{"compound": "C10H6Se2", "space_group": "P-1", "system": "1 GPa", "method": "HSE06+D3", "unit-cell parameter a [Å]": 5.608, "cell parameter along the b axis [Å]": 7.616, "lattice parameter c [Å]": 9.852, "ρ_calc [g cm⁻³]": 2.325, "average nearest-neighbor distance [Å]": 1.236, "shortest Se–X distance (X in the first shell) [Å]": 1.867}
{"compound": "spinel Si3N4", "system": "(111) in-plane biaxial strain of +3%", "observed": "unstrained Si3N4 (γ, Fd-3m): a = 7.8 Å (powder, X-ray diffraction); unstrained Si3N4 (γ, spinel, Fd-3m): density 4.03 g/cm³", "method": "HSE06", "unit-cell parameter a [Å]": 7.846, "ρ_calc [g cm⁻³]": 3.861, "average nearest-neighbor distance [Å]": 1.827, "shortest Si–X distance (X in the first shell) [Å]": 1.768, "d_max from Si to its first coordination shell [Å]": 1.908, "(111) out-of-plane strain [%]": -0.636}
{"compound": "SrGe2I6", "space_group": "C2/m", "method": "r2SCAN+rVV10", "unit-cell parameter a [Å]": 18.61, "cell parameter along the b axis [Å]": 4.380, "lattice parameter c [Å]": 8.838, "ρ_calc [g cm⁻³]": 4.676, "average nearest-neighbor distance [Å]": 3.029, "interaxial angle β in the conventional cell [°]": 101.4}
{"compound": "lanthanum lead iodide (La2PbI2)", "space_group": "R-3m", "system": "(001) in-plane biaxial strain of +0.5%", "method": "HSE06+D3", "unit-cell parameter a [Å]": 4.677, "lattice parameter c [Å]": 32.58, "ρ_calc [g cm⁻³]": 5.964, "average nearest-neighbor distance [Å]": 3.268, "shortest La–X distance (X in the first shell) [Å]": 3.236, "d_max from La to its first coordination shell [Å]": 3.318}
{"compound": "Ru2Al3", "space_group": "I4/mmm", "method": "r2SCAN", "unit-cell parameter a [Å]": 3.078, "lattice parameter c [Å]": 14.27, "ρ_calc [g cm⁻³]": 6.954, "average nearest-neighbor distance [Å]": 2.540}
{"compound": "Co-Ru-Ni-Cu compound Co2Ru4Ni6Cu3", "space_group": "C2/m", "method": "PBEsol", "unit-cell parameter a [Å]": 4.420, "cell parameter along the b axis [Å]": 7.667, "lattice parameter c [Å]": 10.14, "ρ_calc [g cm⁻³]": 10.29, "average nearest-neighbor distance [Å]": 2.494, "interaxial angle β in the conventional cell [°]": 90.14}
{"compound": "rubidium titanium bromide (RbTiBr3)", "space_group": "P63/mmc", "observed": "a = 7.527, c = 6.316 Å (experimental cell quoted from ICSD 154257)", "method": "PBEsol", "unit-cell parameter a [Å]": 7.562, "lattice parameter c [Å]": 5.776, "ρ_calc [g cm⁻³]": 4.331, "average nearest-neighbor distance [Å]": 2.826, "shortest Rb–X distance (X in the first shell) [Å]": 3.611, "d_max from Rb to its first coordination shell [Å]": 3.781}
{"compound": "B1 Ga2 N3", "space_group": "Imm2", "system": "2.5 GPa", "method": "r2SCAN", "unit-cell parameter a [Å]": 2.946, "cell parameter along the b axis [Å]": 8.861, "lattice parameter c [Å]": 4.262, "ρ_calc [g cm⁻³]": 5.739, "average nearest-neighbor distance [Å]": 1.700, "shortest N–X distance (X in the first shell) [Å]": 1.549}
{"compound": "O4 Pt1 Se1", "space_group": "Cmcm", "system": "7.5 GPa", "method": "HSE06", "unit-cell parameter a [Å]": 6.373, "cell parameter along the b axis [Å]": 6.581, "lattice parameter c [Å]": 6.364, "ρ_calc [g cm⁻³]": 8.412, "average nearest-neighbor distance [Å]": 1.840, "shortest O–X distance (X in the first shell) [Å]": 1.688}
{"compound": "Ga-Sn-Bi compound GaSnBi2", "space_group": "Fm-3m", "method": "r2SCAN", "unit-cell parameter a [Å]": 7.599, "ρ_calc [g cm⁻³]": 9.178, "average nearest-neighbor distance [Å]": 3.291}
{"compound": "Hg1 Pb3 S1 Te3", "space_group": "R3m", "method": "PBEsol", "unit-cell parameter a [Å]": 4.398, "lattice parameter c [Å]": 42.61, "ρ_calc [g cm⁻³]": 8.634, "average nearest-neighbor distance [Å]": 3.050}
{"compound": "TiNi5Cu2", "space_group": "I4/mmm", "system": "+1.6% biaxial strain in the (001) plane", "method": "r2SCAN", "unit-cell parameter a [Å]": 3.654, "lattice parameter c [Å]": 13.47, "ρ_calc [g cm⁻³]": 8.652, "average nearest-neighbor distance [Å]": 2.476, "shortest Ti–X distance (X in the first shell) [Å]": 2.497, "d_max from Ti to its first coordination shell [Å]": 2.584}
{"compound": "Cl4 Cr1 I2 V1", "space_group": "C2/m", "method": "r2SCAN+rVV10", "remark": "not the ground state", "unit-cell parameter a [Å]": 6.857, "cell parameter along the b axis [Å]": 10.90, "lattice parameter c [Å]": 6.071, "ρ_calc [g cm⁻³]": 3.649, "average nearest-neighbor distance [Å]": 2.447, "interaxial angle β in the conventional cell [°]": 90.97}
{"compound": "ordered Hf1.5Ti2.5Zn", "space_group": "Amm2", "method": "PBEsol", "unit-cell parameter a [Å]": 4.141, "cell parameter along the b axis [Å]": 4.159, "lattice parameter c [Å]": 20.28, "ρ_calc [g cm⁻³]": 8.609, "average nearest-neighbor distance [Å]": 2.861}
{"compound": "AlNbO4", "space_group": "P21212", "system": "-0.5% biaxial strain in the (100) plane", "method": "PBEsol", "unit-cell parameter a [Å]": 4.516, "cell parameter along the b axis [Å]": 4.912, "lattice parameter c [Å]": 5.460, "ρ_calc [g cm⁻³]": 5.043, "average nearest-neighbor distance [Å]": 1.914, "shortest Al–X distance (X in the first shell) [Å]": 1.869}
{"compound": "Fe-Co-Pt-Ni compound Fe4Co4PtNi", "space_group": "Amm2", "system": "5 GPa", "method": "PBEsol", "unit-cell parameter a [Å]": 3.500, "cell parameter along the b axis [Å]": 3.547, "lattice parameter c [Å]": 17.68, "ρ_calc [g cm⁻³]": 10.79, "average nearest-neighbor distance [Å]": 2.457, "shortest Fe–X distance (X in the first shell) [Å]": 2.432}
{"compound": "zirconium chromium antimonide (ZrCrSb)", "space_group": "Pnma", "method": "PBEsol", "unit-cell parameter a [Å]": 6.843, "cell parameter along the b axis [Å]": 4.094, "lattice parameter c [Å]": 8.033, "ρ_calc [g cm⁻³]": 7.821, "average nearest-neighbor distance [Å]": 2.716}
{"compound": "ordered Hf0.5Zr0.5N", "space_group": "Pmmn", "method": "r2SCAN", "unit-cell parameter a [Å]": 3.210, "cell parameter along the b axis [Å]": 4.549, "lattice parameter c [Å]": 6.457, "ρ_calc [g cm⁻³]": 10.49, "average nearest-neighbor distance [Å]": 2.241}
{"compound": "Cu-Au-Sn compound CuAuSn", "space_group": "I4/mmm", "method": "r2SCAN", "unit-cell parameter a [Å]": 4.120, "lattice parameter c [Å]": 12.79, "ρ_calc [g cm⁻³]": 11.60, "average nearest-neighbor distance [Å]": 2.685, "shortest Cu–X distance (X in the first shell) [Å]": 2.655, "d_max from Cu to its first coordination shell [Å]": 2.913}
{"compound": "Ba-Sr-Zn-Sn compound BaSrZn2Sn2", "space_group": "P-3m1", "system": "(0001) in-plane biaxial strain of -2.4%", "method": "r2SCAN", "unit-cell parameter a [Å]": 4.543, "lattice parameter c [Å]": 9.773, "ρ_calc [g cm⁻³]": 5.637, "average nearest-neighbor distance [Å]": 2.940, "shortest Zn–X distance (X in the first shell) [Å]": 2.623, "d_max from Zn to its first coordination shell [Å]": 2.623}
{"compound": "As1 Cd2 Ge1 P3 Sn1", "space_group": "P1", "method": "r2SCAN", "unit-cell parameter a [Å]": 5.882, "cell parameter along the b axis [Å]": 5.915, "lattice parameter c [Å]": 7.021, "ρ_calc [g cm⁻³]": 4.918, "average nearest-neighbor distance [Å]": 2.432}
{"compound": "zinc tantalum niobium oxide (Zn4TaNbO9)", "space_group": "P3c1", "method": "r2SCAN", "unit-cell parameter a [Å]": 5.183, "lattice parameter c [Å]": 14.16, "ρ_calc [g cm⁻³]": 6.851, "average nearest-neighbor distance [Å]": 1.948}
{"compound": "Al4N2PAs", "space_group": "R3m", "method": "r2SCAN", "unit-cell parameter a [Å]": 3.487, "lattice parameter c [Å]": 35.21, "ρ_calc [g cm⁻³]": 3.250, "average nearest-neighbor distance [Å]": 2.037, "shortest N–X distance (X in the first shell) [Å]": 1.886, "d_max from N to its first coordination shell [Å]": 2.080}
{"compound": "O9 Pb3 Sn1 Ti1 Zr1", "space_group": "Cm", "system": "(010) in-plane biaxial strain of -0.5%", "method": "r2SCAN", "unit-cell parameter a [Å]": 10.10, "cell parameter along the b axis [Å]": 5.748, "lattice parameter c [Å]": 7.050, "ρ_calc [g cm⁻³]": 8.309, "average nearest-neighbor distance [Å]": 2.070, "shortest Sn–X distance (X in the first shell) [Å]": 2.007}